## CrGeTe6 (space group C2/m)
r2SCAN+rVV10 results
EFG tensor eigenvalue V$_{zz}$ for Cr: 2.24 ×10²¹ V/m²
(V$_{xx}$ − V$_{yy}$)/V$_{zz}$ at the Cr site: 0.21
absolute value of eQV_zz/h at the chromium nucleus: 8.13 MHz
Cr NQR frequency ν$_{NQR}$ (highest line): 4.10 MHz
EFG tensor eigenvalue V$_{zz}$ for Ge: -11.1 ×10²¹ V/m²
(V$_{xx}$ − V$_{yy}$)/V$_{zz}$ at the Ge site: 0.09

## Ag1 Rb1 S1 (space group Cmcm, no. 63)
r2SCAN+rVV10 results
EFG tensor eigenvalue V$_{zz}$ for Rb: -4.75 ×10²¹ V/m²
(V$_{xx}$ − V$_{yy}$)/V$_{zz}$ at the Rb site: 0.35
absolute value of eQV_zz/h at the rubidium nucleus: 15.3 MHz
Rb NQR frequency ν$_{NQR}$ (highest line): 7.83 MHz
EFG tensor eigenvalue V$_{zz}$ for Ag: -23.2 ×10²¹ V/m²
(V$_{xx}$ − V$_{yy}$)/V$_{zz}$ at the Ag site: 0.01

## AlB2-type magnesium diboride
DFT-r2SCAN results
EFG tensor eigenvalue V$_{zz}$ for Mg: -0.31 ×10²¹ V/m²
(V$_{xx}$ − V$_{yy}$)/V$_{zz}$ at the Mg site: 0.00
absolute value of eQV_zz/h at the magnesium nucleus: 1.50 MHz
Mg NQR frequency ν$_{NQR}$ (highest line): 0.449 MHz
EFG tensor eigenvalue V$_{zz}$ for B: 1.68 ×10²¹ V/m²
(V$_{xx}$ − V$_{yy}$)/V$_{zz}$ at the B site: 0.00
experiment: quadrupole coupling 1.49 MHz (for Mg, for ²⁵Mg, at room temperature, by nuclear magnetic resonance, on a powder)

## In3 Pt2 Y3 Zn1 (space group P$\bar{6}$2m, no. 189)
DFT-r2SCAN results
EFG tensor eigenvalue V$_{zz}$ for Y: 5.92 ×10²¹ V/m²
(V$_{xx}$ − V$_{yy}$)/V$_{zz}$ at the Y site: 0.17
EFG tensor eigenvalue V$_{zz}$ for Zn: 3.08 ×10²¹ V/m²
(V$_{xx}$ − V$_{yy}$)/V$_{zz}$ at the Zn site: 0.00
absolute value of eQV_zz/h at the zinc nucleus: 9.08 MHz
Zn NQR frequency ν$_{NQR}$ (highest line): 2.72 MHz

## Eu1 H5 La1 (space group I4$_1$md, no. 109)
DFT-r2SCAN results
EFG tensor eigenvalue V$_{zz}$ for La: -3.57 ×10²¹ V/m²
(V$_{xx}$ − V$_{yy}$)/V$_{zz}$ at the La site: 0.21
absolute value of eQV_zz/h at the lanthanum nucleus: 17.8 MHz
La NQR frequency ν$_{NQR}$ (highest line): 3.79 MHz
EFG tensor eigenvalue V$_{zz}$ for Eu: 0.88 ×10²¹ V/m²
(V$_{xx}$ − V$_{yy}$)/V$_{zz}$ at the Eu site: 0.82

## TaFe2Pd9 (space group P4/mmm)
DFT-r2SCAN results
EFG tensor eigenvalue V$_{zz}$ for Ta: -1.85 ×10²¹ V/m²
(V$_{xx}$ − V$_{yy}$)/V$_{zz}$ at the Ta site: 0.11
absolute value of eQV_zz/h at the tantalum nucleus: 142 MHz
Ta NQR frequency ν$_{NQR}$ (highest line): 30.4 MHz
EFG tensor eigenvalue V$_{zz}$ for Fe: 0.47 ×10²¹ V/m²
(V$_{xx}$ − V$_{yy}$)/V$_{zz}$ at the Fe site: 0.12

## Ag5 Bi2 Br12 (space group P$\bar{1}$, no. 2)
r2SCAN+rVV10 results
EFG tensor eigenvalue V$_{zz}$ for Bi: -17.4 ×10²¹ V/m²
(V$_{xx}$ − V$_{yy}$)/V$_{zz}$ at the Bi site: 0.36
absolute value of eQV_zz/h at the bismuth nucleus: 177 MHz
Bi NQR frequency ν$_{NQR}$ (highest line): 29.2 MHz

## C$_7$H$_5$O$_2$Cl (chlorobenzoic acid) (space group P2$_1$, no. 4)
r2SCAN+rVV10 results
EFG tensor eigenvalue V$_{zz}$ for Cl: 34.9 ×10²¹ V/m²
(V$_{xx}$ − V$_{yy}$)/V$_{zz}$ at the Cl site: 0.07
absolute value of eQV_zz/h at the chlorine nucleus: 68.9 MHz
Cl NQR frequency ν$_{NQR}$ (highest line): 34.5 MHz

## As5 At1 Te7 (space group Cm, no. 8)
r2SCAN+rVV10 results
EFG tensor eigenvalue V$_{zz}$ for At: 42.3 ×10²¹ V/m²
(V$_{xx}$ − V$_{yy}$)/V$_{zz}$ at the At site: 0.55

## Cl2 I1 In1 (space group P$\bar{1}$, no. 2)
r2SCAN+rVV10 results
EFG tensor eigenvalue V$_{zz}$ for In: 0.93 ×10²¹ V/m²
(V$_{xx}$ − V$_{yy}$)/V$_{zz}$ at the In site: 0.29
absolute value of eQV_zz/h at the indium nucleus: 17.4 MHz
In NQR frequency ν$_{NQR}$ (highest line): 2.88 MHz
EFG tensor eigenvalue V$_{zz}$ for I: -47.5 ×10²¹ V/m²
(V$_{xx}$ − V$_{yy}$)/V$_{zz}$ at the I site: 0.33

## La1 N4 Zr3 (space group P6$_3$/mmc, no. 194)
DFT-r2SCAN results
EFG tensor eigenvalue V$_{zz}$ for La: -28.0 ×10²¹ V/m²
(V$_{xx}$ − V$_{yy}$)/V$_{zz}$ at the La site: 0.00
absolute value of eQV_zz/h at the lanthanum nucleus: 139 MHz
La NQR frequency ν$_{NQR}$ (highest line): 29.8 MHz

## H4 Mn1 N2 O4 S1 (space group Pccn, no. 56)
DFT-r2SCAN results
EFG tensor eigenvalue V$_{zz}$ for Mn: -4.12 ×10²¹ V/m²
(V$_{xx}$ − V$_{yy}$)/V$_{zz}$ at the Mn site: 0.22
absolute value of eQV_zz/h at the manganese nucleus: 32.9 MHz
Mn NQR frequency ν$_{NQR}$ (highest line): 9.77 MHz
EFG tensor eigenvalue V$_{zz}$ for N: -9.33 ×10²¹ V/m²
(V$_{xx}$ − V$_{yy}$)/V$_{zz}$ at the N site: 0.99